DFT results

According to DFT-PBEsol, tetragonal Mn<sub>2</sub>PbGeO<sub>6</sub> [P4mm] (remark: doubtful: it includes the strain energy of another functional's geometry) has a formation energy of -1.40 eV atom⁻¹.

At the HSE06@PBE level, orthorhombic SnZrCa<sub>2</sub>O<sub>6</sub> [Pmm2] shows a calculated band gap of 4.31 eV.

At the PBE+D3 level, orthorhombic SnCN<sub>2</sub>H<sub>5</sub>Br<sub>3</sub> [Amm2] shows an atomic volume of 17.7 Å³/atom.

According to DFT-r2SCAN, CoPd [P-6m2] (+1.5% uniaxial strain along [0001], other dimensions held) has an average DOS within approximately ±0.2 eV of the Fermi level of 0.971 states/eV per atom, a mean Fermi speed of 3.581 10⁵ m/s, a degree of spin polarisation around E<sub>F</sub> of -73.86 %, a highest spin moment of any atom of 2.124 μB, a strain energy per atom of 3.011 meV per atom and an applied uniaxial stress (σ > 0 for tension) of 4.804 GPa. When unstrained CoPd (alloy, Fm-3m) is measured, the ordered moment is 2 μB (for Co, neutron diffuse scattering).

According to PET-OMAD-S (machine-learned potential), monoclinic SnSi<sub>5</sub>C<sub>2</sub>Ge<sub>4</sub> [Pm] (remark: without LO-TO splitting) has a highest Γ-point phonon frequency of 829 1/cm.

At the DFT-PBE level, Rb2TeF6 [Fm-3m] shows a ρ of 3.513 g/cm^3, an avg. NN distance r<sub>NN</sub> of 2.371 angstrom, a lattice parameter a of 9.205 angstrom and a first-shell ⟨d⟩ at the F site of 2.117 angstrom.

According to GW (G₀W₀@PBE), calcite-type InBO3 [R-3c] (-1.5% biaxial strain in the (0001) plane) has a calculated minimum direct energy gap of 5.489 eV.

According to DFT-HSE06, trigonal AlGaAs<sub>2</sub> [P3m1] has a calculated band gap of 1.42 eV.

According to DFT-PBE, monoclinic NbTaLi<sub>2</sub>O<sub>6</sub> [C2] (-0.75% equibiaxial strain in (001)) has an electron effective mass m* of 2.30 mₑ.

At the DFT-PBE level, hexagonal SiSb [P6<sub>3</sub>/mmc] shows a formation energy of 0.31 eV atom⁻¹.

According to DFT-PBEsol, tetragonal Ga<sub>2</sub>CuAgSe<sub>4</sub> [I-4] (-1% equibiaxial strain in (001)) has a strain energy per atom of 1.002 meV per atom and an average of the two in-plane principal stresses (tension taken as positive) of -0.691 GPa.

At the PET-OMat-S (machine-learned potential) level, LaRu3Pb2 [P6/mmm] shows an elastic stiffness coefficient c<sub>44</sub> of 58.22 GPa.

At the SevenNet-l3i5 (machine-learned potential) level, rhombohedral SnCuLa<sub>2</sub>O<sub>6</sub> [R-3] shows an atomic volume of 13.3 Å³/atom.

According to PET-OMAD-S (machine-learned potential), monoclinic In<sub>6</sub>Se<sub>7</sub> [P2<sub>1</sub>/m] (remark: without LO-TO splitting) has a highest Γ-point phonon frequency of 213 1/cm.

At the DFT-PBEsol level, cubic AlLaO3 [Pm-3m] (+2% uniaxial strain along [110]) shows an electron effective mass m* of 0.51 mₑ.

At the DFT-PBE level, WC-type MoP (+2.25% shear, axes [1-100] and [11-20]) (remark: without LO-TO splitting) shows a highest Γ-point phonon frequency of 400 1/cm. As measured, unstrained MoP (P-6m2) has a highest zone-centre phonon of 409 cm⁻¹ (single crystal, Raman at room temperature).

According to PET-OMat-S (machine-learned potential), calcite-type ZnCO<sub>3</sub> (+1.5% equibiaxial strain in (10-10)) has an atomic volume of 10.0 Å³/atom. Experiment gives unstrained ZnCO3 (R-3c) a volume of 9.39 Å³/atom (diffraction).

According to MACE-MPA-0 (machine-learned potential), orthorhombic SnZr<sub>2</sub>HfO<sub>8</sub> [Amm2] (remark: without LO-TO splitting) has a highest Γ-point phonon frequency of 673 1/cm.

At the DFT-PBEsol level, monoclinic Cd<sub>2</sub>STe [Cm] shows a mean bond length between the Cd site and its 6 nearest neighbours of 2.907 angstrom.

At the HSE06+D3(BJ)-ATM level, monoclinic AlIn<sub>6</sub>N<sub>7</sub> [C2/m] shows a calculated band gap of 1.04 eV.

At the PW91 level, rhombohedral Pb<sub>2</sub>SSe [R-3m] shows a calculated band gap of 0.46 eV. In the lab, PbS0.5Se0.5 (alloy, Fm-3m) shows a band gap of 0.33 eV (300 K).

At the SevenNet-l3i5 (machine-learned potential) level, tetragonal Ta<sub>2</sub>LaCeTe<sub>2</sub> [P4mm] shows an atomic volume of 29.6 Å³/atom.

At the DFT-PBE level, monoclinic Ti<sub>2</sub>SiGe [C2/m] (+2% equibiaxial strain in (001)) shows an average DOS within approximately ±0.2 eV of the Fermi level of 0.608 states/eV per atom, a strain energy per atom of 7.579 meV per atom and an average of the two in-plane principal stresses (tension taken as positive) of 3.823 GPa.

At the r²SCAN+D3(BJ) level, trigonal AlGaInSb<sub>3</sub> [P3m1] shows an atomic volume of 30.5 Å³/atom.

At the AM05 level, orthorhombic GeSi<sub>7</sub> [Pmm2] (+3% shear, axes [100] and [010]) shows a lowest optical-branch frequency at the BZ center (negative for an imaginary mode) of 104.2 1/cm.

At the PBE+D3(BJ) level, tetragonal GaInN<sub>2</sub> [P-4m2] (-2% axial strain in the [100] direction) shows an atomic volume of 13.6 Å³/atom.

At the rVV10 level, orthorhombic TaBiPb<sub>2</sub>O<sub>6</sub> [Pmm2] shows a lattice parameter a of 3.975 angstrom, a b of 8.013 angstrom, a lattice constant c of 5.440 angstrom, a ρ of 8.629 g/cm^3 and an avg. NN distance r<sub>NN</sub> of 2.108 angstrom.

At the rSCAN level, trigonal SnZrS<sub>4</sub> [P3m1] shows a calculated minimum direct energy gap of 1.842 eV.

At the PBE+D3(BJ) level, tetragonal CuIn<sub>2</sub> [I4/mmm] shows an average DOS within approximately ±0.2 eV of the Fermi level of 0.369 states/eV per atom.

At the optB88-vdW level, trigonal TiS<sub>2</sub> [P-3m1] (constrained to the SnS<sub>2</sub> lattice) shows a Hill-averaged shear modulus G<sub>H</sub> of 16.93 GPa, a VRH Young's modulus of 35.46 GPa, an elastic stiffness coefficient c<sub>11</sub> of 69.21 GPa, an elastic stiffness coefficient c<sub>12</sub> of 2.95 GPa, an elastic stiffness coefficient c<sub>13</sub> of -0.59 GPa and an elastic stiffness coefficient c<sub>33</sub> of 12.32 GPa.

At the PBEsol+D3 level, trigonal Al<sub>6</sub>P<sub>5</sub>As [P3m1] (under 2 GPa pressure) shows a directionally averaged hole effective mass (harmonic mean) of 0.383 mₑ.

At the rev-vdW-DF2 level, monoclinic MnPS<sub>3</sub> [C2/m] (+1.6% equibiaxial strain in (001)) shows an atomic volume of 20.4 Å³/atom.